Simulation summary

crystal, symmetry, system, theory, remark, result, expt.
CaLaNi, "Pnma, orthorhombic", "double counting: fixed, bands: r2scan, kelvin: 600", r²SCAN+DMFT at 600 K with a fixed double counting, -, relative DMFT spectral weight of the magnetic ions at the poorer gap edge (taken as 0 for no gap or a gap set by a wide band) 0.00 %, -
TaCoSi, "Pnma, orthorhombic", -, DFT-r2SCAN, -, V/N 13.0 A^3/atom, -
δ-MoN, P63mc, -, "PBEsol+DMFT at 600 K, paramagnetic", -, DMFT quasiparticle mass enhancement m*/mb 1.12; DMFT electronic specific heat coefficient per formula unit 1.7 mJ/(mol K²); DMFT local moment μ_loc (instantaneous) 1.655 μB; long-lived local magnetic moment (DMFT) 0.07 μB; paramagnetic DMFT band gap 0.0 eV, "band gap = 0 eV (a metal, no gap)"
TaCo₄Al₃, "I4/mmm, tetragonal", -, DFT-r2SCAN, -, formation enthalpy -0.49 eV per atom, -
Ba₃SiS₅, "Pnma, orthorhombic", -, DFT-r2SCAN, -, calculated density 4.04 g cm⁻³; energy relative to competing phases -10 meV atom⁻¹; cohesive energy per atom 4.86 eV per atom, density = 4.04 g/cm³ (X-ray diffraction)
ScCrTeO₆(112̄1) surface, "P321, trigonal", -, DFT-r2SCAN, may be polar, specific surface energy 1.38 J m⁻², -
arsenopyrite-type RuSbTe, -, -, DFT-r2SCAN, -, V/N 22.3 A^3/atom, -
Cs₂NaVO₄, "P2₁/m, monoclinic", "temperature: 300, phases: crystal", DFT-r2SCAN, -, mean atomic volume of the crystalline phase from first-principles MD at 300 K 19.85 A^3/atom, -